{"compound": "Lu2Zr2O7", "space_group": "C2/m", "system": "(110) surface, 16.3 Å film", "method": "HSE06", "E_vac − E_VBM [eV]": 7.53}
{"compound": "rhombohedral ZnS2C2O6F6", "space_group": "R-3", "system": "nanosheet, 1 layer", "method": "MACE-MPA-0+D3(BJ) (machine-learned potential)", "cleavage energy [J/m^2]": 0.13}
{"compound": "orthorhombic BaInSb", "space_group": "Pnma", "system": "Ge_Sb, 1 in 8", "method": "PBEsol", "computed E_gap (HOMO-LUMO) [eV]": 0.000}
{"compound": "Ti2RhC", "space_group": "R-3m", "system": "(11-20) surface, 8.9 Å film", "method": "AM05", "remark": "doubtful: it includes the strain energy of another functional's geometry", "surface energy σ [J/m^2]": 2.66}
{"compound": "monoclinic Fe5Rh(100) surface", "space_group": "C2/m", "system": "8.6 Å film", "method": "PBEsol+DMFT", "largest local d moment surviving at long times in the paramagnet [Bohr magnetons]": 2.797, "highest instantaneous on-site magnetic moment of the d electrons [Bohr magnetons]": 2.943}
{"compound": "La2AuGe", "space_group": "P4/mmm", "system": "(110) surface, 7.7 Å film", "method": "r²SCAN+SOC", "remark": "doubtful: it includes the strain energy of another functional's geometry", "surface energy σ [J/m^2]": 0.74}
{"compound": "orthorhombic Ca4AuAgN2", "space_group": "Amm2", "method": "PBEsol", "E_form [eV atom⁻¹]": -0.75}
{"compound": "CsRb2K2LiBi2", "space_group": "R-3m", "method": "rev-vdW-DF2", "V/N [Å³ per atom]": 43.5}
{"compound": "tetragonal GaBP2", "space_group": "P-4m2", "system": "Kr_i^×, 32-atom cell, from the pure elements", "method": "PBEsol", "formation energy E_f [eV]": 6.75}
{"compound": "rhombohedral RbLi2BiCl6", "space_group": "R-3", "system": "Si_Bi, 1 in 4", "method": "PBEsol", "ΔE_sub [eV]": 1.17}
{"compound": "γ-molybdenum monocarbide", "space_group": "P-6m2", "system": "Pt_Mo, 1 in 18", "method": "r²SCAN", "unit-cell edge length a [angstrom]": 2.915, "cell length c [angstrom]": 2.816, "average distance from the dopant site to its 6 nearest neighbors [angstrom]": 2.264, "lattice volume change on a per-atom basis [%]": 0.242}
{"compound": "clinopyroxene MgGeO3", "space_group": "C2/c", "system": "Pb substituting for Mg (site 1 of 2), 12.5% Pb", "method": "r²SCAN", "computed maximum bandgap in the neighbourhood of the Fermi energy [eV]": 2.315, "computed E_gap (HOMO-LUMO) [eV]": 2.315, "experiment": "undoped MgGeO3 (Pbca): optical gap 5.68 eV (polycrystal, 295 K, diffuse reflectance)"}
{"compound": "orthorhombic InGa4PAs4", "space_group": "Imm2", "method": "PET-MAD-S 1.6 (machine-learned potential)", "G_Hill [GPa]": 38.55, "modulus of elasticity (Hill average) [GPa]": 96.19, "Poisson's ratio from the Hill-averaged bulk and shear moduli": 0.247, "HV (empirical estimate) [GPa]": 5.822, "longitudinal acoustic velocity (polycrystalline average) [km s⁻¹]": 4.722, "transverse acoustic velocity vT in polycrystalline form [km s⁻¹]": 2.735}
{"compound": "hexagonal tungsten tetraboride(10-10) surface", "space_group": "P63/mmc", "system": "10.2 Å film", "method": "HSE06", "N(E) within ~0.2 eV of EF [states/eV per atom]": 0.187}
{"compound": "cubic HfV3N4", "space_group": "Pm-3m", "method": "r²SCAN+D3(BJ)", "E_form [eV atom⁻¹]": -1.32}
{"compound": "trigonal CdHfN2", "space_group": "P3m1", "method": "SevenNet-l3i5 (machine-learned potential)", "V/N [Å³ per atom]": 13.8}
{"compound": "Pd8Si2P", "space_group": "C2/m", "system": "(110) surface, 7.7 Å film", "method": "r²SCAN", "average distance from each atom to its closest neighbor [angstrom]": 2.354, "film thickness (nucleus to nucleus) [angstrom]": 7.219, "shortest interatomic distance d_min [angstrom]": 2.316}
{"compound": "monoclinic FeCoNi4", "space_group": "Pm", "method": "EAM (force field)", "V/N [Å³ per atom]": 11.1}
{"compound": "tetragonal TaSe4(110) surface", "space_group": "P4/mcc", "system": "12.5 Å film", "method": "HSE06", "computed band gap [eV]": 0.00}
{"compound": "trigonal Ag5Al", "space_group": "P-3m1", "method": "HSE06", "N(E) within ~0.2 eV of EF [states/eV per atom]": 0.242}
{"compound": "tetragonal Ti3CN2", "space_group": "P4/nmm", "system": "V_N^× (site 2 of 2), 48-atom cell", "method": "r²SCAN", "N(E) within ~0.4 eV of EF [states/eV per atom]": 0.327}
{"compound": "monoclinic Ge3C5", "space_group": "Cm", "method": "LDA", "electron effective mass [m_e]": 0.46}
{"compound": "cubic BaTaO3", "space_group": "Pm-3m", "method": "PBEsol+U", "N(E) within ~0.4 eV of EF [states/eV per atom]": 0.231}
{"compound": "rhombohedral VZn3Ga3", "space_group": "R-3m", "method": "LDA", "N(E) within ~0.4 eV of EF [states/eV per atom]": 0.300}
{"compound": "In3GaPAs3", "space_group": "P3m1", "system": "Te substituting for As (next to 3 Ga and 1 In), 1 in 12", "method": "HSE06", "remark": "doubtful", "ΔE_sub [eV]": 0.71}
{"compound": "monoclinic ZrTi4NbN6", "space_group": "P2/m", "system": "V_Ti^× (site 2 of 2), 24-atom cell", "method": "r²SCAN", "average displacement of first-nearest-neighbor atoms away from the defect site [angstrom]": 0.075, "maximum atomic displacement in the host lattice [angstrom]": 0.141}
{"compound": "orthorhombic Ti3MoIr(001) surface", "space_group": "Cmcm", "system": "8.8 Å film", "method": "PBEsol", "electron work function [eV]": 4.56}
{"compound": "trigonal MnHfSb2", "space_group": "P-3m1", "method": "PET-OMat-S (machine-learned potential)", "V/N [Å³ per atom]": 22.3}
{"compound": "cubic PtGaSi", "space_group": "F-43m", "system": "V_Si^×, 48-atom cell", "method": "r²SCAN", "average displacement of first-nearest-neighbor atoms away from the defect site [angstrom]": 0.188, "maximum atomic displacement in the host lattice [angstrom]": 0.188}
{"compound": "Hf2ZrN", "space_group": "Pnna", "system": "neutral Zr interstitial, 32-atom cell, from the pure elements", "method": "optB88-vdW", "remark": "doubtful: it includes the strain energy of another functional's geometry", "formation energy E_f [eV]": 4.38}
{"compound": "monoclinic NbW2S3Te3", "space_group": "Cm", "method": "r²SCAN+D3(BJ)-ATM", "V/N [Å³ per atom]": 23.0}
{"compound": "trigonal Li2TeF6", "space_group": "P-31m", "method": "r²SCAN", "E_form [eV atom⁻¹]": -2.61}